formula & symmetry & theory & remark & net spin moment [Bohr magnetons per atom] & expt. \\
\hline
cubic NiO & - & r²SCAN+D4 & in its own antiferromagnetic order & 0.00 & - \\
Si2 Th3 & P4/mbm & AM05 & - & 0.00 & - \\
marcasite CrSb₂ & - & HSE06+D3 & D3 may have made this false; in its own antiferromagnetic order & 0.00 & CrSb2 (I4/mcm): saturation moment per atom 0.4 μB (saturation moment) \\
distorted inverse spinel LiCuVO₄ & - & r²SCAN+rVV10 & in its own antiferromagnetic order & 0.00 & saturation moment per atom 0.1643 μB (single crystal, in a saturating field, along c, 1.3 K, pulsed-field magnetisation) \\
Be3Mn4Si3O12S & P-43n & DFT-PBE & in its own antiferromagnetic order & 0.00 & - \\
green phase BaEr₂CuO₅ & - & r²SCAN0 & in its own antiferromagnetic order; 4f moments left out & 0.00 & - \\
EuB6 & Pm-3m & DFT-HSE06 & - & 1.00 & saturation moment per atom 1 μB (cubic hexaboride) \\
Ce7 Ni3 & P6₃mc & RPBE & - & 0.31 & - \\
UB4 & P4/mbm & DFT (LDA) & - & 0.00 & - \\
green phase BaYb₂CuO₅ & - & HSEsol & - & 0.00 & - \\
Ge3 Ti5 & P6₃/mcm & revTPSS & - & 0.00 & - \\
fcc Sr & - & r²SCAN+D3 & - & 0.19 & - \\